DFT results

With DFT-PBE, we obtain for LuYLa2O6 (Pm, monoclinic) (remark: doubtful) a mh* (harmonic average over directions) of 4.195 m_e.

With SevenNet-0 (machine-learned potential), we obtain for cubic perovskite CsCdF3 (Pm-3m) (remark: without LO-TO splitting) a highest-frequency Γ mode without LO–TO splitting of 325 1/cm.

Calculations on WTaS2Se2 (P-6m2, hexagonal) with PBE+D3(BJ) (remark: without LO-TO splitting) yield a highest-frequency Γ mode without LO–TO splitting of 408 1/cm.

Calculations on Ni5CoFe2 (Pmmm, orthorhombic) (-0.8% (100) biaxial strain) with WC yield a D(E) averaged from about 0.2 eV below to about 0.2 eV above EF of 0.634 states/eV per atom, a spin polarization near the Fermi level of -54.97 % and a max. atomic spin moment ms of 2.737 Bohr magnetons.

Calculations on CdHgSTe (P3m1) (+1% uniaxial strain along [0001]) with PBE0 yield a calculated E_gap of 0.53 eV.

Calculations on MoW2TaS8 (P3m1, trigonal) ([1-100] axis strained uniaxially by +3%) with r²SCAN+D3(BJ) yield a D(E) averaged from about 0.4 eV below to about 0.4 eV above EF of 0.166 states/eV per atom, a strain energy per atom of 10.64 meV atom⁻¹ and a longitudinal stress in uniaxial tension (+) or compression (−) of 6.132 GPa.

With DFT-PBEsol, we obtain for InCa3 (Fm-3m, cubic) (+1.5% (111) biaxial strain, out-of-plane dimension fixed) a mean nearest-neighbour (NN) spacing of 3.426 Å, a minimum first-shell distance around In of 3.419 Å and a maximum first-shell In–neighbour separation r_max of 3.484 Å.

With GW (G₀W₀@PBEsol), we obtain for wurtzite boron nitride ([1-100] axis strained uniaxially by -1.2%) a calculated minimum direct energy gap of 10.22 eV. In experiments on BN (hexagonal layered, P63/mmc), the smallest direct gap is 6.36 eV (film, 300 K, photocurrent excitation spectroscopy).

With EAM (force field), we obtain for AgAu (P-6m2, hexagonal) a Debye temperature ΘD from the average sound velocity of 199.3 K.

Calculations on Pt2Zr2SSe7 (P3m1, trigonal) with DFT (LDA) yield a D(E) averaged from about 0.4 eV below to about 0.4 eV above EF of 0.183 states/eV per atom.

With PET-OMat-S (machine-learned potential), we obtain for PdPt2Fe6Mn (P4mm, tetragonal) a bulk modulus B of 173 GPa.

With MACE-MPA-0 (machine-learned potential), we obtain for NiCo2Ru (P4/mmm, tetragonal) an atomic volume of 11.8 Å3/atom.